At the rev-vdW-DF2 level, ScIn₃N₄ [Pm3̄m, #221] shows a theoretical band gap of 0.18 eV.
According to RPBE, Ni₂AlBi(1 0 0) surface [Pmn2₁, #31] (7.9 Å thick film) has a theoretical band gap of 0.00 eV.
According to DFT (PBE), Ge₄SSeTe₂(0 1 0) surface [Cm, #8] (6.0 Å thick film) has a theoretical band gap of 0.64 eV.
At the DFT (PBE) level, CdZrN₂(101̄0) surface [R3̄m, #166] (5.7 Å thick film) shows a theoretical band gap of 0.00 eV.
According to HSE06@PBE, Sn₂SiGeO₈ [I4̄, #82] has a theoretical band gap of 2.98 eV.
At the AM05 level, B20 ruthenium monosilicide(0 0 1) surface (4.7 Å thick film) shows a theoretical band gap of 0.00 eV. As measured, bulk RuSi (P213) has a band gap of 0.31 eV (activated resistivity).
According to HSE06 hybrid DFT, RuAl₂(1 1 0) surface [I4/mmm, #139] (8.8 Å thick film) has a theoretical band gap of 0.00 eV. Experimentally, bulk RuAl2 (Fddd) has a band gap of 0.3 eV (polycrystal, 95% dense, Arrhenius fit of resistivity above 500 K).
At the PBE0 level, NbSbO₅ [Cc, #9] shows a theoretical band gap of 4.37 eV.
According to PBEsol+D3(BJ), Cs3RbLi2In2Cl12 [R3m] has a theoretical band gap of 3.28 eV.
According to HSE06@PBE, SrMgO₄ [P2₁/c, #14] has a theoretical band gap of 4.91 eV.
According to WC, In₃GaAl₂N₆ [Cm, #8] has a theoretical band gap of 0.73 eV.
According to rSCAN, NbTiO4 [Cm] has a theoretical band gap of 0.00 eV.
According to rev-vdW-DF2, CdHgZn₃S₅(112̄0) surface [R3m, #160] (3.9 Å thick film) has a theoretical band gap of 2.17 eV.
At the HSEsol level, NaAg₃Li₄S₄ [P4̄3m, #215] shows a theoretical band gap of 2.02 eV.
According to PBE+U, Sr₄ZrTi₃O₁₂ [Im3̄m, #229] has a theoretical band gap of 2.30 eV.
At the r2SCAN meta-GGA level, a sheet of WMo3S8 [Pm] (2 layers) shows a theoretical band gap of 1.34 eV.
According to HSE06@PBE, the (11-20) surface of PbSnSeTe [R3m] (8.8 Å film) has a theoretical band gap of 1.30 eV.
According to HSE06 hybrid DFT, W₂MoSi₆(0 0 1) surface [C222, #21] (13.3 Å thick film) has a theoretical band gap of 0.00 eV.
At the DFT-LDA level, bcc cobalt shows a theoretical band gap of 0.00 eV. In experiments on Co (P63/mmc), the band gap is 0 eV (a metal, no gap).
At the PBE0@PBE level, a free-standing 2D crystal of Bi₅SbTe₉ [Cm, #8] (1-layer) shows a theoretical band gap of 1.90 eV.
At the DFT (PBEsol) level, CuPt-ordered AlGaAs₂(112̄0) surface (8.0 Å thick film) shows a theoretical band gap of 0.99 eV.
At the DFT (PBE) level, HfZrN₂(1 0 0) surface [Pmmn, #59] (7.9 Å thick film) shows a theoretical band gap of 0.00 eV.
According to DFT (PBEsol), a film, in (112̄0) orientation, of CaAl₂Si₂ (ca. 8 Å thick, outermost calcium exchanged for yttrium) has a theoretical band gap of 0.00 eV.
At the PBEsol0 level, Sr2ScNbO6 [P4/mmm] shows a theoretical band gap of 2.84 eV.